At the DD-RSH-CAM level, a neutral S-on-Se antisite (next to 4 Zn) in Mg2Zn4S3Se3 (space group Cm) (48-atom cell) shows a calculated widest band gap in the vicinity of the Fermi level of 3.459 eV and a calculated E_LUMO − E_HOMO of 3.459 eV.
At the RS-DDH level, double perovskite MgLa2ZrO6 shows a calculated widest band gap in the vicinity of the Fermi level of 6.515 eV and a calculated E_LUMO − E_HOMO of 6.515 eV.
According to HSE06+D3, LiOH (space group P4/nmm) has a calculated widest band gap in the vicinity of the Fermi level of 6.211 eV and a calculated E_LUMO − E_HOMO of 6.211 eV.
Experimentally, undoped MgB7 (Imma) has a band gap of 1.9 eV (single crystal, UV-vis spectroscopy). At the r2SCAN+D3(BJ)-ATM level, Cl_B (site 1 of 5) in magnesium boride (MgB7) (space group C2/m) (1 in 56) shows a calculated widest band gap in the vicinity of the Fermi level of 0.331 eV and a calculated E_LUMO − E_HOMO of 0.331 eV.
According to DFT-HSE06, neutral Ca_i in CaZnAsH (space group R-3m) (56-atom cell) (remark: doubtful: the k-mesh, or the interpolation on it, may be too coarse) has a calculated widest band gap in the vicinity of the Fermi level of 1.414 eV, a net magnetic moment of the simulation cell (spin only) of 2 μ_B and a highest spin magnetic moment among all atomic sites of 0.139 μ_B.
At the DSH level, Ag_Cu (site 1 of 2) in copper indium aluminum oxide (Cu2InAlO4) (space group Pmma) (1 in 8) shows a calculated widest band gap in the vicinity of the Fermi level of 3.012 eV and a calculated E_LUMO − E_HOMO of 3.012 eV.
At the HSE06+D3 level, a neutral Te-on-I antisite in BiTeO3I (space group P21/c) (24-atom cell) shows a calculated widest band gap in the vicinity of the Fermi level of 1.511 eV, a calculated E_LUMO − E_HOMO of 1.367 eV, a net magnetic moment of the simulation cell (spin only) of 1 μ_B and a highest spin magnetic moment among all atomic sites of 0.597 μ_B.
At the DFT-HSE06 level, potassium tantalum niobium oxide (K3Ta2NbO9) (space group Cmmm) shows a calculated widest band gap in the vicinity of the Fermi level of 3.255 eV and a calculated E_LUMO − E_HOMO of 3.255 eV.
According to B3PW91, ZnTiSiO5 (space group Cc) has a calculated widest band gap in the vicinity of the Fermi level of 5.123 eV and a calculated E_LUMO − E_HOMO of 5.123 eV.
At the DFT-HSE06 level, Mg_Na in sodium lanthanum osmium hydride (NaLaOsH6) (space group F-43m) (1 in 8) shows a calculated widest band gap in the vicinity of the Fermi level of 3.599 eV and a calculated E_LUMO − E_HOMO of 0.000 eV.
Experimentally, undoped ScCuO2 (phase not stated) has an optical gap of 3.3 eV. At the HSEsol level, Si_O in hexagonal delafossite ScCuO2 (1 in 16) shows a calculated widest band gap in the vicinity of the Fermi level of 1.448 eV and a calculated E_LUMO − E_HOMO of 0.449 eV.
At the DD-r2SCANH level, Sb_Te (site 6 of 7) in magnesium cadmium telluride (Mg2Cd5Te7) (space group R3m) (1 in 21) (remark: doubtful) shows a calculated widest band gap in the vicinity of the Fermi level of 1.496 eV, a net magnetic moment of the simulation cell (spin only) of 0.000 μ_B and a highest spin magnetic moment among all atomic sites of 0.000 μ_B.
At the PBEsol0 level, lead tin sulfide (Pb4Sn3S7) (space group Imm2) shows a calculated widest band gap in the vicinity of the Fermi level of 0.740 eV and a calculated E_LUMO − E_HOMO of 0.740 eV.
According to DFT-HSE06, Ca substituting for Ag (site 4 of 4) in Ag4HgGe2S7 (space group Cc) (1 in 8) has a calculated widest band gap in the vicinity of the Fermi level of 1.480 eV and a calculated E_LUMO − E_HOMO of 0.000 eV.
According to DFT-HSE06, P substituting for Se (site 2 of 2) in W2SeTe3 (space group Cm) (1 in 4) has a calculated widest band gap in the vicinity of the Fermi level of 0.509 eV and a calculated E_LUMO − E_HOMO of 0.000 eV.
According to HISS, neutral Vac_S in ordered SnS0.5Se0.5 (space group R3m) (28-atom cell) has a calculated widest band gap in the vicinity of the Fermi level of 0.348 eV and a calculated E_LUMO − E_HOMO of 0.292 eV.
At the DFT-r2SCAN level, Ge_As (site 2 of 3) in Ga8PAs5Sb2 (space group Pmm2) (1 in 10) shows a calculated widest band gap in the vicinity of the Fermi level of 0.516 eV and a calculated E_LUMO − E_HOMO of 0.000 eV.
According to DFT-HSE06, Ge_Al (site 3 of 4) in Al4NP3 (space group Cm) (1 in 16) has a calculated widest band gap in the vicinity of the Fermi level of 1.101 eV and a calculated E_LUMO − E_HOMO of 0.000 eV.
According to HISS, silver copper iron oxide (AgCuFe2O4) (space group P-6m2) has a calculated widest band gap in the vicinity of the Fermi level of 2.289 eV, a calculated E_LUMO − E_HOMO of 2.289 eV and a highest spin magnetic moment among all atomic sites of 4.241 μ_B.
According to DFT-HSE06, Ge_Al (next to 1 As and 3 P) in Ga3Al3P5As (space group P2) (1 in 6) has a calculated widest band gap in the vicinity of the Fermi level of 1.640 eV and a calculated E_LUMO − E_HOMO of 0.000 eV.
Experiment gives PtS (tetragonal, B17, P42/mmc) a band gap of 0.64 eV (polycrystal, thermal gap, p-type). According to vdW-DF-C09, PtS (space group P42/mmc) (under +1.5% of biaxial strain in the (001) plane) has a calculated widest band gap in the vicinity of the Fermi level of 0.415 eV and a calculated E_LUMO − E_HOMO of 0.415 eV.
At the DFT-HSE06 level, Si_Ge in titanium ruthenium iron germanide (TiRuFeGe) (space group F-43m) (1 in 8) shows a calculated widest band gap in the vicinity of the Fermi level of 1.330 eV and a calculated E_LUMO − E_HOMO of 1.330 eV.
At the r2SCAN0 level, neutral Vac_Se (site 1 of 3) in MgZn5S3Se3 (space group Cm) (36-atom cell) shows a calculated widest band gap in the vicinity of the Fermi level of 3.929 eV and a calculated E_LUMO − E_HOMO of 3.929 eV.
According to DFT-HSE06, Sb_V (site 3 of 3) in vanadium tin oxide (V3SnO8) (space group P1) (1 in 9) has a calculated widest band gap in the vicinity of the Fermi level of 2.248 eV, a calculated E_LUMO − E_HOMO of 2.248 eV, a net magnetic moment of the simulation cell (spin only) of 9 μ_B and a highest spin magnetic moment among all atomic sites of 1.528 μ_B.